Calculated properties

Formula  Symmetry  System  Functional  Volume [Å³/atom]  experiment
Ga2TeSe  Ima2  +1.5% biaxial strain in the (001) plane  rMS-RPBEl  27.4  -
tetragonal AgCuHgSnTe4  No. 82  -  r2SCAN  32.0  -
C8H8OS2  P-1  +1.5% biaxial strain in the (001) plane  HSE06+D3(BJ)  10.6  unstrained C8H8OS2 (P-1): volume = 10.56 Å³/atom (123 K, diffraction)
triclinic C4H5F3O3  No. 2  at a pressure of 3 GPa  r²SCAN+D4  8.3  C4H5F3O3 (P-1) at ambient pressure: volume = 9.98 Å³/atom (100 K, diffraction)
trigonal SrSn2Te3  No. 164  -  PET-OMat-S (machine-learned potential)  34.9  -
hexagonal WTi2S6  No. 187  -  r²SCAN+D3(BJ)  19.1  -
orthorhombic C2HCl5  No. 62  at a pressure of 1.5 GPa  HSE06+D3  19.7  -
monoclinic CrRu2Ir6  No. 12  biaxial ε∥ = +0.8%, (001) plane  r2SCAN  13.9  -